Task: estimate the WC result for Zn2Rb2AsSb in P-6m2, hexagonal.
Answer: volume 30.7 Å³/atom

Task: estimate the PBEsol result for Hg2PbSSe2 in P3m1.
Answer: volume 30.5 Å³/atom

Task: estimate the r2SCAN result for In2S2Te in I41md, tetragonal.
Answer: volume 32.2 Å³/atom

Task: estimate the HSE06 result for Ag2MgSiSe4 in I-42m, tetragonal.
Answer: volume 25.4 Å³/atom

Q: What does SevenNet-0 (machine-learned potential) give for Zn4CdS3Se2 in I4mm?
A: The volume is 20.0 Å³/atom.

Q: What does PBEsol give for Al2VHf3C2 in P3m1, trigonal?
A: The volume is 15.1 Å³/atom.

Task: estimate the PBEsol result for TiHf2GeO8 in Cmmm, orthorhombic.
Answer: volume 11.1 Å³/atom

Q: What does MS-B86bl give for MoTi2C2Si in P-6m2, hexagonal?
A: The volume is 11.9 Å³/atom.

Q: What does PBEsol give for Nb3TiC2Sn2 in P3m1, trigonal?
A: The volume is 15.3 Å³/atom.

When CoSn2 (I4/mcm) is measured, the volume is 18.42 Å³/atom (diffraction).
Q: What does SCAN+rVV10 give for CoSn2 (cobalt distannide) in I4/mcm, tetragonal?
A: The volume is 17.7 Å³/atom.

Q: What does LDA give for Al6PtNiRh4 in I4/mmm, tetragonal?
A: The volume is 12.9 Å³/atom.

Task: estimate the PBEsol result for PtAg in P4/nmm, tetragonal.
Answer: volume 15.7 Å³/atom

Q: What does MACE-MPA-0 (machine-learned potential) give for SnNi2Sb in P-6m2, hexagonal ((0001) biaxial strain, ε = -1.2%)?
A: The volume is 17.4 Å³/atom.

Task: estimate the PET-OMat-S (machine-learned potential) result for SnInAgS4 in I-4, tetragonal.
Answer: volume 26.4 Å³/atom

Q: What does AM05 give for AlB3P4 in Cm, monoclinic ((010) biaxial strain, ε = -0.8%)?
A: The volume is 13.5 Å³/atom.

Experiment gives CaBr2 (Pnnm) a volume of 32.74 Å³/atom (diffraction).
Q: What does PBEsol give for CaBr2 in Fm-3m?
A: The volume is 29.1 Å³/atom.

Q: What does PBEsol give for K3AuS2 in R-3c?
A: The volume is 30.9 Å³/atom.

Task: estimate the r2SCAN+rVV10 result for InCo2Ti in Fm-3m, cubic (remark: doubtful).
Answer: volume 13.7 Å³/atom

Q: What does PBEsol give for NiBa2Ge in R3m, rhombohedral?
A: The volume is 34.3 Å³/atom.

Q: What does SevenNet-l3i5 (machine-learned potential) give for TiSiO4 in I-4?
A: The volume is 21.0 Å³/atom.

Task: estimate the HSE12s result for Ir5Nb in Cmmm, orthorhombic.
Answer: volume 14.3 Å³/atom

Measurements on unstrained NbCuO3 (C2/m) find a volume of 13.54 Å³/atom (diffraction).
Task: estimate the HSE06 result for NbCuO3 in C2/m, monoclinic ((100) biaxial strain, ε = -1.5%).
Answer: volume 13.7 Å³/atom

Q: What does PBEsol give for CaRb2Br2I2 in I4/mmm, tetragonal?
A: The volume is 40.7 Å³/atom.

Task: estimate the r2SCAN result for ScInY2N4 in C2/m.
Answer: volume 13.4 Å³/atom

When unstrained Ni3Mn (Pm-3m) is measured, the volume is 11.60 Å³/atom (diffraction).
Task: estimate the MEAM (force field) result for Cu3Au-type Ni3Mn ((001) biaxial strain, ε = +1.6%).
Answer: volume 11.4 Å³/atom

Task: estimate the HSE06 result for Cs2ZnCl2F3 in Cmmm.
Answer: volume 23.7 Å³/atom

Q: What does r2SCAN+rVV10 give for GeClBr in Pnma?
A: The volume is 26.7 Å³/atom.

Q: What does r2SCAN give for HfZr3Ni2Ga6 in R3m?
A: The volume is 16.0 Å³/atom.

Task: estimate the PBEsol result for AlGaFe in I4mm, tetragonal.
Answer: volume 12.5 Å³/atom

Task: estimate the r2SCAN result for BeAu2SiSe4 in I-42m.
Answer: volume 22.2 Å³/atom

Task: estimate the r2SCAN result for InAg4Y in F-43m, cubic.
Answer: volume 20.0 Å³/atom

Q: What does vdW-DF2 give for Al3Ge in Pm-3m, cubic?
A: The volume is 18.8 Å³/atom.